Calculated properties

Q: What does SevenNet-l3i5 (machine-learned potential) give for NbZrC (space group P3m1)?
A: The elastic stiffness coefficient c44 is 42.97 GPa, the polycrystalline Poisson's ratio ν (Hill average) is 0.314, the isotropic aggregate V_P is 5.854 km s⁻¹, the S-wave velocity of the polycrystalline material is 3.051 km s⁻¹ and the Debye temperature derived from elastic moduli is 404.8 K.

Q: What does MACE-MPA-0 (machine-learned potential) give for CrAlHfN₃ (space group I4mm)?
A: The elastic stiffness coefficient c44 is 106.5 GPa, the polycrystalline Poisson's ratio ν (Hill average) is 0.295, the isotropic aggregate V_P is 6.805 km s⁻¹, the S-wave velocity of the polycrystalline material is 3.671 km s⁻¹ and the Debye temperature derived from elastic moduli is 567.9 K.

Q: What does MACE-MPA-0 (machine-learned potential) give for AgCu₃Co₂Bi₂ (space group R3m)?
A: The elastic stiffness coefficient c44 is 15.14 GPa.

Q: What does SevenNet-0 (machine-learned potential) give for NaZnSn (space group P6₃/mmc) (remark: doubtful: it relaxed to a cell whose proportions differ from the given one's by over 8%)?
A: The elastic stiffness coefficient c44 is 14.87 GPa, the polycrystalline Poisson's ratio ν (Hill average) is 0.306, the isotropic aggregate V_P is 3.000 km s⁻¹, the S-wave velocity of the polycrystalline material is 1.585 km s⁻¹ and the Debye temperature derived from elastic moduli is 186.8 K.

Q: What does DFT-LDA give for InGaSeTe (space group P-6m2)?
A: The elastic stiffness coefficient c44 is 10.99 GPa and the polycrystalline Poisson's ratio ν (Hill average) is 0.271.

Q: What does MACE-MPA-0 (machine-learned potential) give for GaIn₂N₂As (space group P3m1)?
A: The elastic stiffness coefficient c44 is 28.79 GPa, the polycrystalline Poisson's ratio ν (Hill average) is 0.329, the empirically predicted hardness H_V is 5.099 GPa, the isotropic aggregate V_P is 4.662 km s⁻¹, the S-wave velocity of the polycrystalline material is 2.356 km s⁻¹ and the Debye temperature derived from elastic moduli is 298.4 K.

Task: estimate the GGA-PBE result for TiRuIrAl (space group P4mm) (remark: doubtful).
Answer: elastic stiffness coefficient c44 112.8 GPa, polycrystalline Poisson's ratio ν (Hill average) 0.282, isotropic aggregate V_P 5.857 km s⁻¹, S-wave velocity of the polycrystalline material 3.225 km s⁻¹ and Debye temperature derived from elastic moduli 441.8 K

Experiment gives HgTe (F-43m) a Poisson's ratio of 0.344 (isotropic average of measured elastic constants) and a longitudinal speed of sound of 2.76 km/s (298 K). Experiment gives HgTe (sphalerite, F-43m) a Debye temperature of 142 K (0 K).
Q: What does PET-MAD-S 1.6+D3(BJ) (machine-learned potential) give for cinnabar-type HgTe?
A: The elastic stiffness coefficient c44 is 18.89 GPa, the polycrystalline Poisson's ratio ν (Hill average) is 0.235, the isotropic aggregate V_P is 2.086 km s⁻¹, the S-wave velocity of the polycrystalline material is 1.227 km s⁻¹ and the Debye temperature derived from elastic moduli is 128.1 K.